1. LaPtSn (space group P-6m2, hexagonal), biaxially strained by -3.6% in the (11-20) plane, cell otherwise fixed: DFT-r2SCAN density of electronic states g(E) within roughly 0.2 eV on either side of the Fermi level 0.416 states/eV per atom, mean carrier speed at the Fermi energy 4.888 10⁵ m/s, E_strained − E_unstrained 41.23 meV per atom, mean in-plane stress σ_∥ (positive = tensile) -8.080 GPa
2. W2TiMoTe8 (space group P3m1): rVV10 bulk elastic modulus 38 GPa
3. ordered ZnSn0.5Si0.5Sb0.5P1.5 (space group P1, triclinic): DFT-r2SCAN softest optical mode frequency at q = 0 (negative if unstable) 80.09 1/cm
4. Cd7Sn3 (space group C2/m): DFT-HSE06 calculated electronic band gap 0.00 eV
5. SrV2O6 (space group C2/m): DFT-r2SCAN low-frequency dielectric constant 21.9
6. cubic perovskite SRO: DFT-HSE06 V/N 12.0 Å³ per atom [experiment: SrRuO3 (Pnma): volume = 12.08 Å³/atom (diffraction)]
7. NiRu2 (space group P-3m1, trigonal): DFT-r2SCAN bulk resistivity × MFP, basal plane 3.898 10⁻¹⁶ Ω m², ρλ product along [001] 5.617 10⁻¹⁶ Ω m²
8. RhAuSn2 (space group P-3m1, trigonal), same cell size and shape as NiAuSn2: DFT-HSE06 density of electronic states g(E) within roughly 0.2 eV on either side of the Fermi level 0.321 states/eV per atom, mean carrier speed at the Fermi energy 11.41 10⁵ m/s
9. HfNb2WP4 (space group Pmm2): DFT-r2SCAN D_calc 8.716 g cm⁻³, mean nearest-neighbour distance 2.529 Å, cell length a 3.332 Å, lattice parameter b 3.336 Å, c 11.52 Å, average of the 6 shortest interatomic distances from the Hf site 2.592 Å
10. CoSn2 (space group I4/mcm), -1.5% uniaxial strain along [110]: DFT-r2SCAN cell length a 6.276 Å, c 5.447 Å, D_calc 9.176 g cm⁻³, mean nearest-neighbour distance 2.701 Å, shortest Co–neighbor distance in the first coordination shell 2.691 Å, longest Co–neighbour distance in the first coordination sphere 2.724 Å [experiment: unstrained CoSn2 (tetragonal, I4/mcm): a = 6.361, c = 5.45 Å]
11. ordered MgS0.25Se0.5Te0.25 (space group P-4m2, tetragonal): mBEEF formation energy per atom -1.35 eV/atom
12. CaCdO2 (space group R-3m, rhombohedral): DFT-PBEsol hole eff. mass (directional harmonic avg.) 0.767 m_0, G_VRH 55.89 GPa, Young's modulus (Voigt–Reuss–Hill average) 146.4 GPa, C11 218.4 GPa, C12 92.38 GPa